DFT results

[DFT (PBE)] Ga₅AlN₆ [R3]: average volume per atom = 11.6 Å³/atom
[LAK] InScN₂ [P3m1], constrained to the InAlN₂ lattice (remark: doubtful): hole eff. mass (directional harmonic avg.) = 0.921 m0
[DFT-LDA] GaAlBi₂ [P4̄m2]: lowest optical-branch frequency at the BZ center (negative for an imaginary mode) = 35.84 cm-1
[DFT (PBE)] Ga₂AlAs₂Sb [P3m1]: lowest optical-branch frequency at the BZ center (negative for an imaginary mode) = 43.19 cm-1
[DFT-LDA] titanium dioxide [P4₂/nmc]: average volume per atom = 9.3 Å³/atom [experiment: TiO2 (P42/mnm): volume = 10.40 Å³/atom (diffraction)]
[DFT-LDA] β-quartz germanium dioxide (remark: doubtful: it includes the strain energy of another functional's geometry): structural energy difference relative to the C2/c form = 32.35 meV atom⁻¹
[DFT (PBE)] HFeSe₂ [Pnnm], (001) biaxial strain, ε∥ = +2%, ε⊥ = 0: largest local spin magnetic moment μ_spin = 1.000 μB, energy difference ΔE with respect to the unstrained lattice = 7.372 meV atom⁻¹, mean in-plane stress σ∥ (positive = tensile) = 3.559 GPa
[DFT (PBEsol)] CdCoF₄ [Cmmm]: largest local spin magnetic moment μ_spin = 2.616 μB
[PBE+D3] AuBr [F-43m]: average volume per atom = 29.2 Å³/atom [experiment: AuBr (I41/amd): volume = 27.85 Å³/atom (diffraction)]
[vdW-DF2] CdNi₂Cl₆, two-dimensional structure, constrained to the MnNi₂Cl₆ lattice: valence band maximum below the vacuum level = 7.28 eV
[r2SCAN meta-GGA] Ga₃AlSb₄ [P3m1], +2.25% shear, axes [11̄00] and [112̄0]: mean nearest-neighbor separation = 2.650 Å, shortest Al–X distance (X in the first shell) = 2.655 Å, largest Al–ligand distance in the first coordination shell = 2.686 Å
[r2SCAN meta-GGA] wurtzite magnesium selenide: lowest optical-branch frequency at the BZ center (negative for an imaginary mode) = 60.41 cm-1
[PET-MAD-S 1.6 (machine-learned potential)] Hf₃W₃Sb₂ [R32]: bulk modulus K = 172 GPa
[PET-OMat-S (machine-learned potential)] Hf₂WVO₈ [Cmmm]: average volume per atom = 12.1 Å³/atom
[HSE06@PBE] CdZnW₂O₈ [P2], -1.5% (010) biaxial strain: computed minimum direct band gap = 4.776 eV
[SevenNet-l3i5 (machine-learned potential)] In₃GaN₃As [Amm2], +1.5% shear, axes [001] and [100]: energy difference ΔE with respect to the unstrained lattice = 0.559 meV atom⁻¹, shear component of the stress tensor = 0.674 GPa
[DFT (PBEsol)] PbZnSTe [P4/mmm]: electronic density of states near the Fermi level (within about 0.2 eV) = 0.339 states/eV per atom, mean Fermi speed = 5.633 10⁵ m/s
[DFT (PBEsol)] MnFeNi₂P₂ [Pmn2₁], +2% (001) biaxial strain: electronic density of states near the Fermi level (within about 0.4 eV) = 0.692 states/eV per atom, spin polarisation near the Fermi level = -49.80 %, largest local spin magnetic moment μ_spin = 1.904 μB, energy difference ΔE with respect to the unstrained lattice = 7.846 meV atom⁻¹, mean in-plane stress σ∥ (positive = tensile) = 5.974 GPa
[MACE-MPA-0 (machine-learned potential)] orthorhombic nickel germanide [Pnma], +0.8% uniaxial strain parallel to [100]: average volume per atom = 13.7 Å³/atom [experiment: unstrained NiGe (Pnma): volume = 13.40 Å³/atom (diffraction)]
[MACE-MPA-0 (machine-learned potential)] Co₂NiAl [P6̄m2]: bulk modulus K = 175 GPa
[PET-MAD-S 1.6 (machine-learned potential)] B₄PAsSb₂ [P3m1]: GH = 101.6 GPa, VRH Young's modulus = 240.9 GPa, C11 = 270.6 GPa, C12 = 69.43 GPa, C13 = 33.14 GPa, C33 = 336.7 GPa
[DFT (PBE)] Sc₂In₃GaN₆ [P4mm], -1.2% uniaxial strain parallel to [001]: average volume per atom = 12.1 Å³/atom
[DFT (PBEsol)] silica [C2/c]: average volume per atom = 15.1 Å³/atom [experiment: volume = 17.22 Å³/atom (diffraction)]
[r2SCAN meta-GGA] Hg₄Se₃Te [P3m1]: formation energy from the elements = -0.22 eV/atom
[DFT (PBEsol)] Al2PSb [R3m], -0.8% biaxial strain in the (11-20) plane: computed band gap = 0.31 eV
[r²SCAN+D3(BJ)] lutetium pyrosilicate [P2₁/m]: effective mass of electrons = 0.45 m0
[r2SCAN meta-GGA] epsilon-TiH2 [I4/mmm]: lowest optical-branch frequency at the BZ center (negative for an imaginary mode) = 1086 cm-1
[PBE+D3(BJ)] Al₃PAs₂ [I4̄m2], +2.25% uniaxial strain parallel to [100]: average volume per atom = 22.2 Å³/atom
[DFT (PBE)] Ta5Cr3Al2C6 [P3m1], +1.5% biaxial strain in the (0001) plane: lattice parameter a = 3.129 Å, lattice parameter c = 23.01 Å, mass per unit volume = 10.10 g cm⁻³, mean nearest-neighbor separation = 2.234 Å, shortest Cr–X distance (X in the first shell) = 2.098 Å, largest Cr–ligand distance in the first coordination shell = 2.160 Å
[DFT (PBEsol)] Zn₄Te₂SSe [Amm2], pressurized to 6 GPa: largest Te–ligand distance in the first coordination shell = 2.542 Å, volume change = -8.003 %
[DFT (PBE)] CdSiP2 [P-4m2], at 2 GPa: lattice parameter a = 3.776 Å, lattice parameter c = 5.938 Å, mass per unit volume = 3.970 g cm⁻³, mean nearest-neighbor separation = 2.346 Å, avg. NN distance at the Si site (4 neighbors) = 2.286 Å [experiment: CdSiP2 (chalcopyrite, I-42d) at ambient pressure: density = 4 g/cm³]
[WC] Rb₂YAuCl₆ [Fm3̄m] (remark: doubtful: it includes the strain energy of another functional's geometry): formation energy from the elements = -1.82 eV/atom